Calculated properties

Task: estimate the r2SCAN+rVV10 result for As2 Bi1 Sb3 Y6 (space group C2/m, monoclinic).
Answer: V/N 28 Å3/atom

Q: What does DFT-r2SCAN give for Al4 Co3 (space group R-3m, rhombohedral)?
A: The V/N is 12 Å3/atom.

Task: estimate the DFT-r2SCAN result for Mn8 Si1 Ta3 (space group P3m1, trigonal).
Answer: V/N 13 Å3/atom

Q: What does DFT-r2SCAN give for Cu4 Ir2 La3 (space group C2/m, monoclinic)?
A: The V/N is 21 Å3/atom.

Task: estimate the DFT-r2SCAN result for Zr2W4Al3C3 (space group C2/c).
Answer: V/N 14 Å3/atom

Q: What does r2SCAN+rVV10 give for Ag1 Ba1 Sb1 (space group I4_1md, tetragonal)?
A: The V/N is 31 Å3/atom.
Measurements on Ag1 Ba1 Sb1 (P63/mmc) find a volume of 30.99 Å³/atom (diffraction).

Task: estimate the DFT-r2SCAN result for Au1 Ca1 La1 Pd1 (space group Amm2, orthorhombic).
Answer: V/N 25 Å3/atom

Task: estimate the r2SCAN+rVV10 result for Cs1 Cu1 Se2 Zn1 (space group Cmme, orthorhombic).
Answer: V/N 27 Å3/atom

Task: estimate the r2SCAN+rVV10 result for C8H8N6O3 (space group P-1, triclinic).
Answer: V/N 9 Å3/atom

Q: What does DFT-r2SCAN give for Cs1 Ga1 O8 S2 (space group P-3, trigonal)?
A: The V/N is 15 Å3/atom.

Task: estimate the r2SCAN+rVV10 result for In1 Se4 Ta2 (space group Imm2, orthorhombic).
Answer: V/N 24 Å3/atom

Q: What does DFT-r2SCAN give for Al2 Co1 Sc1 (space group Cmcm, orthorhombic)?
A: The V/N is 16 Å3/atom.

Task: estimate the DFT-r2SCAN result for Ag5 Ba12 Mg1 (space group Immm, orthorhombic).
Answer: V/N 45 Å3/atom

Task: estimate the r2SCAN+rVV10 result for Cs1 P4 Rb4 (space group C2/m, monoclinic).
Answer: V/N 31 Å3/atom

Q: What does DFT-r2SCAN give for Cu1 Mo1 Ti6 (space group I4/mmm, tetragonal)?
A: The V/N is 16 Å3/atom.

Task: estimate the DFT-r2SCAN result for Ca2Ag2Sn (space group C2/c).
Answer: V/N 25 Å3/atom

Task: estimate the DFT-r2SCAN result for Ba2 La1 Nb1 O6 (space group Fm-3m, cubic).
Answer: V/N 16 Å3/atom
In the lab, Ba2 La1 Nb1 O6 (C2/m) shows a volume of 16.10 Å³/atom (diffraction).

Task: estimate the DFT-r2SCAN result for B2 In1 Ru5 Sc2 (space group P4/mbm, tetragonal).
Answer: V/N 14 Å3/atom

Task: estimate the DFT-r2SCAN result for In3 Rh7 (space group C2/m, monoclinic).
Answer: V/N 15 Å3/atom

Task: estimate the r2SCAN+rVV10 result for C14H15NO3 (space group P2_1, monoclinic).
Answer: V/N 9 Å3/atom

Task: estimate the r2SCAN+U result for Cl4 O2 Pu1 Tl2 (space group C2/m, monoclinic).
Answer: V/N 26 Å3/atom

Q: What does r2SCAN+rVV10 give for I6 In2 Pr1 Tl1 (space group R3, rhombohedral)?
A: The V/N is 46 Å3/atom.

Q: What does DFT-r2SCAN give for LaMgNiZn2 (space group Imm2)?
A: The V/N is 19 Å3/atom.

Task: estimate the DFT-r2SCAN result for Al3 Mo1 Pt12 (space group P4/mmm, tetragonal).
Answer: V/N 15 Å3/atom

Task: estimate the DFT-r2SCAN result for Al1 O2 Pt1 (space group R-3m, rhombohedral).
Answer: V/N 10 Å3/atom

Task: estimate the DFT-r2SCAN result for Ag1 Cl4 Hg1 Li1 (space group Imma, orthorhombic).
Answer: V/N 24 Å3/atom

Q: What does DFT-r2SCAN give for Ac2 O4 (space group C2/m, monoclinic)?
A: The V/N is 17 Å3/atom.

Q: What does r2SCAN+rVV10 give for Be1 Cl5 Cs1 Pb1 (space group C2/c, monoclinic)?
A: The V/N is 31 Å3/atom.

Q: What does DFT-r2SCAN give for NpSi3 (space group Pm-3m)?
A: The V/N is 16 Å3/atom.

Task: estimate the r2SCAN+rVV10 result for C24H24Cl6Sb (space group P-1, triclinic).
Answer: V/N 11 Å3/atom

Q: What does DFT-r2SCAN give for Hf2TiPt (space group P4/mmm)?
A: The V/N is 19 Å3/atom.

Q: What does DFT-r2SCAN give for CrV2Te3Se (space group Cm)?
A: The V/N is 23 Å3/atom.